Simulation summary

We ran r²SCAN on rock salt scandium monosulfide and found that its stiffness matrix element C44 is 39.48 GPa, its Poisson's ratio (Voigt–Reuss–Hill average) is 0.260, its polycrystalline longitudinal sound velocity is 7.210 km/s, its polycrystalline transverse sound velocity is 4.104 km/s and its Debye temperature (elastic) is 521.5 K.
When RhAl4 (I4/m) is calculated with MACE-MPA-0 (machine-learned potential), the stiffness matrix element C44 is 24.21 GPa.
We ran PET-OMat-S (machine-learned potential) on Fe3Pt2Co3 (P-4m2) and found that its stiffness matrix element C44 is 105.6 GPa.
When PbPt2S2Te (P-4m2) is calculated with PET-OMAD-S (machine-learned potential), the stiffness matrix element C44 is 5.46 GPa.
When AlGaN2 (P3m1) is calculated with MACE-MPA-0 (machine-learned potential), the stiffness matrix element C44 is 90.00 GPa, the Poisson's ratio (Voigt–Reuss–Hill average) is 0.242, the Vickers hardness HV from an empirical formula is 15.92 GPa, the polycrystalline longitudinal sound velocity is 8.183 km/s, the polycrystalline transverse sound velocity is 4.776 km/s and the Debye temperature (elastic) is 704.9 K.
We ran GGA-PBEsol on Ag (Fm-3m) and found that its stiffness matrix element C44 is 54.33 GPa. When it is measured, the C44 is 46.1 GPa (A1, single crystal, 298 K, adiabatic).
When molybdenum is calculated with GGA-PBE, the stiffness matrix element C44 is 104.1 GPa, the Poisson's ratio (Voigt–Reuss–Hill average) is 0.302, the polycrystalline longitudinal sound velocity is 6.525 km/s, the polycrystalline transverse sound velocity is 3.478 km/s and the Debye temperature (elastic) is 460.3 K. In the lab, it shows a C44 of 109.2 GPa (bcc, 298 K), a Poisson's ratio of 0.32 (bcc, 298 K), a longitudinal speed of sound of 6250 m/s (298 K), a transverse speed of sound of 3350 m/s (bcc) and a Debye temperature of 460 K (calorimetric, low-temperature specific heat).
We ran PET-MAD-S 1.6 (machine-learned potential) on VHfSiN (R3m) and found that its stiffness matrix element C44 is 97.15 GPa, its Poisson's ratio (Voigt–Reuss–Hill average) is 0.296, its polycrystalline longitudinal sound velocity is 5.713 km/s, its polycrystalline transverse sound velocity is 3.074 km/s and its Debye temperature (elastic) is 432.6 K.
When Zn3SSeTe (P3m1) is calculated with PET-MAD-S 1.6 (machine-learned potential), the stiffness matrix element C44 is 26.02 GPa, the Poisson's ratio (Voigt–Reuss–Hill average) is 0.286, the polycrystalline longitudinal sound velocity is 4.377 km/s, the polycrystalline transverse sound velocity is 2.397 km/s and the Debye temperature (elastic) is 277.8 K.
We ran PET-OMAD-S+D3(BJ) (machine-learned potential) on YScAl2N4 (R-3m) and found that its stiffness matrix element C44 is 131.9 GPa, its Poisson's ratio (Voigt–Reuss–Hill average) is 0.231, its polycrystalline longitudinal sound velocity is 9.054 km/s, its polycrystalline transverse sound velocity is 5.355 km/s and its Debye temperature (elastic) is 813.7 K.
We ran PET-OMat-S+D3(BJ) (machine-learned potential) on GeSi3C4 (P3m1) (fixed SnSi3C4 cell) and found that its stiffness matrix element C44 is 137.7 GPa.
We ran PET-OMAD-S (machine-learned potential) on Ti4NbN5 (R-3m) and found that its stiffness matrix element C44 is 196.6 GPa, its Poisson's ratio (Voigt–Reuss–Hill average) is 0.265, its polycrystalline longitudinal sound velocity is 8.881 km/s, its polycrystalline transverse sound velocity is 5.021 km/s and its Debye temperature (elastic) is 784.2 K.